Al2SeS in R3m was studied in r2SCAN+D3(BJ), where its electron effective mass equals 0.50 electron masses.

Within GGA-PBEsol, V2In in I4/mmm (+1.5% uniaxial strain along [001]) is found to have a resistivity from phonons at 300 K (in the basal plane) of 11.86 μΩ cm, a resistivity from phonons at 300 K (along c) of 82.34 μΩ cm, an electron-phonon coupling constant λ of 0.263 and an electrons' mean free path at 300 K of 7.444 nm.

MgSrCu2 in P63/mmc was studied in PET-OMat-S (machine-learned potential), where its formation energy equals -0.09 eV per atom.

ordered BeSn0.5Si0.5P2 in I-4 (under biaxial strain of +1% in the (001) plane) was studied in GGA-PBEsol (remark: without LO-TO splitting), where its highest zone-center phonon equals 609 cm⁻¹.

CoRuV6 in Pm-3 was studied in PET-OMat-S (machine-learned potential), where its longitudinal speed of sound in a polycrystal equals 6.707 km/s, its transverse speed of sound in a polycrystal equals 3.503 km/s and its elastic Debye temperature equals 495.0 K.

In experiments on GeI2 (P-6m2), the volume is 32.94 Å³/atom (diffraction). Within DFT-LDA, germanium diiodide in P3m1 is found to have a volume of 33.6 Å³ per atom.

When Ni (fcc, Fm-3m) is measured, the density is 8.8 g/cm³ (298 K). nickel in Pm-3n was studied in r²SCAN, where its density equals 9.072 g/cm³, its mean distance to the nearest neighbour equals 2.272 Å, its lattice constant a equals 4.413 Å and its mean distance from the Ni site to its first shell of neighbours equals 2.543 Å.

Zn2Pt3Sr in P6/mmm was studied in SevenNet-0 (machine-learned potential), where its shear modulus (Hill average) equals 39.49 GPa, its Young's modulus (Hill average) equals 107.8 GPa, its elastic constant C11 equals 188.3 GPa, its elastic constant C12 equals 106.9 GPa, its elastic constant C13 equals 99.74 GPa and its elastic constant C33 equals 209.5 GPa.

Ni2SrSi in R-3m was studied in PET-OMat-S (machine-learned potential) (remark: without LO-TO splitting), where its highest zone-center phonon equals 358 cm⁻¹.

Zr2HfO3 in P-62c was studied in r²SCAN, where its formation energy equals -2.86 eV per atom.

Zn3Mg4O7 in I4/mmm was studied in HSE, where its theoretical smallest direct gap equals 4.549 eV.

Sn3PdY2 in Cm (lattice parameters set to Ca2PdSn3 values) was studied in HSE, where its theoretical band gap equals 0.00 eV.

beta-strontium bromide in Fm-3m was studied in GGA-PBEsol, where its bulk modulus equals 32 GPa.

SnSr2O2Se2 in C2/m was studied in HSE, where its theoretical band gap equals 2.73 eV.

Within r²SCAN, BeO in P63/m (at 1.5 GPa) is found to have a change in volume of -0.827 %.

ordered Ta0.5Nb1.5Ni in Fmm2 was studied in r²SCAN (remark: without LO-TO splitting), where its highest zone-center phonon equals 326 cm⁻¹.